crystal; space group; case; method; result; experiment
tetragonal Ba3TeO6 (barium orthotellurate); I41/a; temperature: 300; Boltzmann equation in r2SCAN+rVV10; "BTE-calculated mean phonon thermal conductivity κph at 300 K using the r²SCAN functional 0.94 W/m-K; lowest principal lattice thermal conductivity at 300 K from the phonon Boltzmann equation with r2SCAN force constants 0.82 W/m-K; ratio of largest to smallest principal lattice thermal conductivity at 300 K from the phonon Boltzmann equation at the r²SCAN level 1.22; mean relative phonon linewidth at 300 K (dispersion-corrected r2SCAN) 3.3 %; coherence fraction κC/(κP + κC) at 300 K in vdW-corrected r2SCAN 44 %"; -
tetragonal scandium titanium nitride (ScTi13N16); P4/mmm; -; r2SCAN meta-GGA; volume per atom 10.0 Å³/atom; -
β-gallium oxyhydroxide; -; -; HSE06 hybrid DFT; calculated VBM–CBM gap 5.30 eV; GaO(OH) (α, orthorhombic, Pnma): optical gap = 5.27 eV (direct allowed, sol-gel film on quartz annealed at 300 C, UV-VIS absorption)
w-BN; P63mc; -; HSEsol; "calculated direct band gap 10.00 eV; ρ_calc 3.57 g/cm3; decomposition energy (negative if stable) -1261 meV atom⁻¹"; "density = 3.487 g/cm³ (wurtzite); BN (hexagonal (layered), P63/mmc): smallest direct gap = 6.42 eV (film, 300 K, photocurrent excitation spectroscopy)"
NiCu5Be2; P4/mmm; -; r2SCAN meta-GGA; "rigidity modulus 65 GPa; Young's modulus (Y) 173 GPa"; -
orthorhombic yttrium zirconium nitride (Y3ZrN4); Cmmm; start: r²SCAN; G₀W₀@r2SCAN; "excited-electron lifetime at 2 eV from one-shot GW 5.9 fs; G0W0 electron inelastic scattering length at 2 eV 4.0 nm; G0W0 electron inelastic scattering length at 5 eV 1.3 nm"; -
rhombohedral copper beryllium cobalt oxide (CuBe3CoO5); R3m; -; r2SCAN+U; compression modulus 214 GPa; -
GaSe; P-3m1; -; HSE06+D3; magnetic moment 0.00 Bohr magnetons per atom; -